* NaAlS₂ (R3m): r2SCAN crystal density 2.632 g/cm3, mean nearest-neighbour (NN) spacing 2.536 Å, a 3.536 Å, lattice constant c 19.94 Å, Al-site bond length averaged over the 6 nearest neighbours 2.434 Å
* GaB₂As₂Sb (I-4m2): PBEsol crystal density 5.606 g/cm3, mean nearest-neighbour (NN) spacing 2.213 Å, a 3.675 Å, lattice constant c 15.92 Å, B-site bond length averaged over the 4 nearest neighbours 2.210 Å
* PtIrCu2 (Fm-3m): PBEsol crystal density 16.49 g/cm3, mean nearest-neighbour (NN) spacing 2.562 Å, a 5.917 Å, Ir-site bond length averaged over the 8 nearest neighbours 2.562 Å
* Pb₂SrS₃ (Immm): HSE06 crystal density 6.146 g/cm3, mean nearest-neighbour (NN) spacing 2.993 Å, a 4.240 Å, b-axis length 5.986 Å, lattice constant c 12.74 Å, Pb-site bond length averaged over the 6 nearest neighbours 2.999 Å
* AgScSnS₄ (Imma): r2SCAN crystal density 4.259 g/cm3, mean nearest-neighbour (NN) spacing 2.524 Å, a 7.576 Å, b-axis length 7.636 Å, lattice constant c 10.78 Å, Sc-site bond length averaged over the 6 nearest neighbours 2.599 Å
* Zr₂TiCu₂In₃ (Amm2): r2SCAN crystal density 7.731 g/cm3, mean nearest-neighbour (NN) spacing 2.739 Å, a 3.240 Å, b-axis length 12.79 Å, lattice constant c 7.278 Å, Cu-site bond length averaged over the 11 nearest neighbours 2.864 Å
* C (Fd-3m), -1.5% biaxial strain in the (110) plane: r2SCAN crystal density 3.637 g/cm3, mean nearest-neighbour (NN) spacing 1.519 Å, d_min(C–first shell) 1.519 Å, longest C bond length in the first coordination shell 1.535 Å, perpendicular strain ε⊥ along the (110) normal 0.206 %; vs experiment: unstrained C (diamond, Fd-3m): density 3.515 g/cm³ (298 K)
* zircon-type ScVO₄ (I4₁/amd): r2SCAN crystal density 3.747 g/cm3, mean nearest-neighbour (NN) spacing 1.778 Å, a 6.798 Å, lattice constant c 6.132 Å, average nearest-neighbor distance around Sc (CN = 8) 2.251 Å; vs experiment: density 3600 kg/m³, a = 6.788, c = 6.139 Å (296 K, diffraction)
* Cu4Zn2SiGeS8 (Pm): HSE06 crystal density 4.136 g/cm3, mean nearest-neighbour (NN) spacing 2.235 Å, a 6.178 Å, b-axis length 7.406 Å, lattice constant c 6.514 Å, cell angle beta (conventional cell) 90.10 deg
* LiCu₂SbS₄ (I-42m): r2SCAN crystal density 3.967 g/cm3, mean nearest-neighbour (NN) spacing 2.326 Å, a 5.490 Å, lattice constant c 10.67 Å, Sb-site bond length averaged over the 4 nearest neighbours 2.400 Å
* V3Ru (Immm): r2SCAN crystal density 8.008 g/cm3, mean nearest-neighbour (NN) spacing 2.562 Å, a 2.965 Å, b-axis length 4.179 Å, lattice constant c 8.497 Å, V-site bond length averaged over the 8 nearest neighbours 2.577 Å
* Ba2Te3S (P1): r2SCAN crystal density 4.914 g/cm3, a 5.199 Å, b-axis length 5.834 Å, lattice constant c 8.933 Å
* Ag₂LiRhH₆ (P-3m1): r2SCAN crystal density 4.570 g/cm3, mean nearest-neighbour (NN) spacing 1.747 Å, a 5.163 Å, lattice constant c 5.220 Å, average nearest-neighbor distance around Ag (CN = 9) 2.576 Å
* RuCu4Al3 (P3m1): r2SCAN crystal density 6.859 g/cm3, mean nearest-neighbour (NN) spacing 2.535 Å, a 2.727 Å, lattice constant c 16.39 Å, Ru-site bond length averaged over the 12 nearest neighbours 2.651 Å
* anti-Ruddlesden-Popper Ca₄Sb₂O: r2SCAN crystal density 3.874 g/cm3, mean nearest-neighbour (NN) spacing 2.688 Å, a 4.697 Å, lattice constant c 16.31 Å, Sb-site bond length averaged over the 9 nearest neighbours 3.294 Å; vs experiment: a = 4.677, c = 16.342 Å (diffraction)
* Pd4CuIn3 (P4/mmm): r2SCAN crystal density 10.59 g/cm3, mean nearest-neighbour (NN) spacing 2.750 Å, a 3.223 Å, lattice constant c 12.59 Å, In-site bond distance averaged over the first neighbor shell 2.936 Å
* Sc₂O₃ (P-42₁c): r2SCAN crystal density 3.208 g/cm3, mean nearest-neighbour (NN) spacing 1.999 Å, a 7.192 Å, lattice constant c 5.521 Å, Sc-site bond length averaged over the 5 nearest neighbours 2.066 Å; vs experiment: Sc2O3 (body-centred cubic, Ia-3): density 3.864 g/cm³
* Ca2Nb2O7 (Cmc21): HSE06 crystal density 4.388 g/cm3, mean nearest-neighbour (NN) spacing 1.971 Å, a 3.866 Å, b-axis length 26.48 Å, lattice constant c 5.590 Å, Ca-site bond distance averaged over the first neighbor shell 2.656 Å; vs experiment: Ca2Nb2O7 (phase not stated): density 4.496 g/cm³ (from XRD lattice parameters)
* B₄AsP₃ (P6₃mc): r2SCAN crystal density 3.615 g/cm3, mean nearest-neighbour (NN) spacing 1.971 Å, a 6.463 Å, lattice constant c 5.361 Å, average nearest-neighbor distance around P (CN = 4) 1.969 Å, average nearest-neighbor distance around As (CN = 4) 2.054 Å
* BaNbNO2 (P4mm): HSE06 crystal density 6.288 g/cm3, mean nearest-neighbour (NN) spacing 2.089 Å, a 4.021 Å, lattice constant c 4.511 Å, Ba-site bond length averaged over the 8 nearest neighbours 2.840 Å
* NiTe (Cmcm): r2SCAN crystal density 7.937 g/cm3, mean nearest-neighbour (NN) spacing 2.548 Å, a 4.928 Å, b-axis length 6.955 Å, lattice constant c 4.549 Å, Ni-site bond length averaged over the 6 nearest neighbours 2.599 Å; vs experiment: NiTe (imgreite, P63/mmc): density 8.47 g/cm³ (calculated from X-ray cell)
* Ag₂InGaSeTe₃ (P1), at a pressure of 6 GPa: HSE06 crystal density 6.485 g/cm3, mean nearest-neighbour (NN) spacing 2.525 Å, d_min(Ga–first shell) 2.378 Å, longest Ga bond length in the first coordination shell 2.570 Å, volume strain εV -10.99 %
* Pb₂BeSSe₂ (Imm2): PBEsol crystal density 7.525 g/cm3, mean nearest-neighbour (NN) spacing 2.624 Å, a 3.738 Å, b-axis length 5.803 Å, lattice constant c 12.48 Å, Be-site bond length averaged over the 6 nearest neighbours 2.576 Å
* TiRu₂Ni (P4/mmm): r2SCAN crystal density 9.768 g/cm3, mean nearest-neighbour (NN) spacing 2.635 Å, a 3.780 Å, lattice constant c 3.672 Å, Ti-site bond length averaged over the 12 nearest neighbours 2.648 Å